Computed values

Crystal & Symmetry & Case & Method & Remark & Mean atomic volume [Å3/atom] & measured \\
\hline
Mg$_2$Sc$_2$MoWO$_8$ & C2/m, #12 & - & r2SCAN & not the ground state & 11.7 & - \\
intermetallic SrZrCu$_2$Zn$_2$ & P$\bar{3}$m1, #164 & - & PBEsol & - & 19.3 & - \\
AgBiO$_2$ (silver bismuth oxide) & R$\bar{3}$m, #166 & - & mBEEF & - & 18.5 & - \\
CuCrO$_2$ (copper chromium oxide) & Cmcm, #63 & - & MACE-MPA-0 (machine-learned potential) & doubtful: it relaxed to a cell whose proportions differ from the given one's by over 8% & 11.5 & CuCrO2 (R-3m): volume = 10.91 Å³/atom (diffraction) \\
HfPtCuSi$_2$ (hafnium platinum copper silicide) & I$\bar{4}$m2, #119 & - & TM & - & 14.7 & - \\
Ge$_3$Si$_6$C & Cm, #8 & uniaxially strained by -3% along [001] & HISS & - & 18.1 & - \\
Ba$_2$YAgO$_4$ (barium yttrium silver oxide) & P4/mmm, #123 & - & HSE06 & - & 20.1 & - \\
HfW$_2$C$_3$ (hafnium tungsten carbide) & P$\bar{3}$m1, #164 & - & BEEF-vdW & - & 11.1 & - \\
In$_3$AlSbAs$_3$ & Pmm2, #25 & - & PBEsol & - & 28.3 & - \\
K$_2$LiInF$_6$ (potassium lithium indium fluoride) & Fm$\bar{3}$m, #225 & - & PET-MAD-S 1.6 (machine-learned potential) & - & 13.8 & - \\
intermetallic Mn$_4$Fe$_2$AlPb & I4/mmm, #139 & - & SevenNet-0 (machine-learned potential) & - & 13.5 & - \\
Mo$_3$AsP$_2$ & P$\bar{6}$m2, #187 & - & LDA & - & 14.4 & - \\
intermetallic Ta$_6$CuSn & Pm$\bar{3}$, #200 & - & PBEsol & - & 17.3 & - \\
HfMo$_2$VC$_4$ (hafnium molybdenum vanadium carbide) & P4/mmm, #123 & - & PBEsol & - & 10.3 & - \\
K$_2$PdSe$_2$ (potassium palladium selenide) & Immm, #71 & - & CHGNet 0.3.0 (machine-learned potential) & - & 28.6 & - \\
orthorhombic PbPtO4 & Cmmm & - & MACE-MPA-0 (machine-learned potential) & - & 13.4 & - \\